{"compound": "Al₂Te₃", "space_group": "R3̄c", "method": "CHGNet 0.3.0 (machine-learned potential)", "volume per atom [Å3/atom]": 28.0}
{"compound": "Ni", "space_group": "Fm-3m", "method": "PBEsol", "volume per atom [Å3/atom]": 10.4, "experiment": "volume = 10.94 Å³/atom (diffraction)"}
{"compound": "La₂Au₂SnAs", "space_group": "P6̄m2", "system": "-1% (0001) biaxial strain", "method": "CHGNet 0.3.0 (machine-learned potential)", "volume per atom [Å3/atom]": 25.4}
{"compound": "ordered PdSn₀.₅Ge₀.₅", "space_group": "Pmn2₁", "method": "r2SCAN", "volume per atom [Å3/atom]": 17.8}
{"compound": "SiC", "space_group": "P3m1", "method": "optB88-vdW", "volume per atom [Å3/atom]": 11.2, "experiment": "SiC (R3m): volume = 10.33 Å³/atom (diffraction)"}
{"compound": "Sb2TeSe", "space_group": "P3m1", "method": "optB88-vdW", "volume per atom [Å3/atom]": 31.8}
{"compound": "B20 NiSi", "space_group": "P2₁3", "system": "+2% (001) biaxial strain", "method": "LDA", "volume per atom [Å3/atom]": 11.0, "experiment": "unstrained NiSi (Pnma): volume = 12.10 Å³/atom (diffraction)"}
{"compound": "hexagonal HfB₂", "system": "+2.4% (0001) biaxial strain", "method": "PW91", "volume per atom [Å3/atom]": 10.3, "experiment": "unstrained HfB2 (P6/mmm): volume = 9.90 Å³/atom (diffraction)"}
{"compound": "HfZrSn2S8", "space_group": "C2/m", "method": "PBE", "volume per atom [Å3/atom]": 24.2}
{"compound": "zinc-blende Sn₀.₅Si₀.₅", "system": "-3% (111) biaxial strain", "method": "PBEsol", "volume per atom [Å3/atom]": 25.7}
{"compound": "A15 Cr₃Si", "method": "SCAN", "volume per atom [Å3/atom]": 11.1, "experiment": "volume = 11.81 Å³/atom (diffraction)"}
{"compound": "SeS₂", "space_group": "C2", "system": "-2% (010) biaxial strain", "method": "r2SCAN+rVV10", "volume per atom [Å3/atom]": 25.0}
{"compound": "Te", "space_group": "Pm3̄m", "system": "+1.5% (110) biaxial strain", "method": "PBEsol", "volume per atom [Å3/atom]": 31.5, "experiment": "unstrained Te (P3221): volume = 33.77 Å³/atom (diffraction)"}
{"compound": "α-LiAlO2", "space_group": "R-3m", "system": "+0.5% biaxial strain in the (11-20) plane", "method": "PET-MAD-S 1.6 (machine-learned potential)", "volume per atom [Å3/atom]": 8.0, "experiment": "unstrained LiAlO2 (P41212): volume = 10.52 Å³/atom (diffraction)"}
{"compound": "Rb₂FBr", "space_group": "P4/mbm", "system": "ε_[100] = -1%, uniaxial", "method": "MACE-MPA-0 (machine-learned potential)", "volume per atom [Å3/atom]": 32.2}
{"compound": "LiAlTe₂", "space_group": "R3m", "method": "PBE", "volume per atom [Å3/atom]": 30.5}
{"compound": "AgCuBr₂", "space_group": "P3m1", "method": "GFN1-xTB (tight binding)", "volume per atom [Å3/atom]": 27.7}
{"compound": "NbW", "space_group": "Pm3̄m", "method": "SevenNet-l3i5 (machine-learned potential)", "volume per atom [Å3/atom]": 17.1}
{"compound": "Mg₂Cu₅", "space_group": "I4/mmm", "system": "+1.5% (001) biaxial strain", "method": "PET-MAD-S 1.6 (machine-learned potential)", "volume per atom [Å3/atom]": 13.6}
{"compound": "wurtzite AlAs", "space_group": "P63mc", "method": "GFN1-xTB (tight binding)", "volume per atom [Å3/atom]": 21.7, "experiment": "AlAs (F-43m): volume = 22.67 Å³/atom (diffraction)"}
{"compound": "In3GaTe4", "space_group": "P3m1", "system": "+2% biaxial strain in the (0001) plane", "method": "PBE+D3(BJ)", "volume per atom [Å3/atom]": 34.9}
{"compound": "LaYTi₂O₆", "space_group": "P4/mmm", "system": "under 1.5 GPa", "method": "PET-OMat-S (machine-learned potential)", "volume per atom [Å3/atom]": 12.0}
{"compound": "MgHgZnTe₃", "space_group": "P3m1", "method": "LDA", "volume per atom [Å3/atom]": 30.6}
{"compound": "MnFe₃Co₄", "space_group": "Cm", "system": "+1.6% (001) biaxial strain", "method": "PBEsol", "volume per atom [Å3/atom]": 11.2}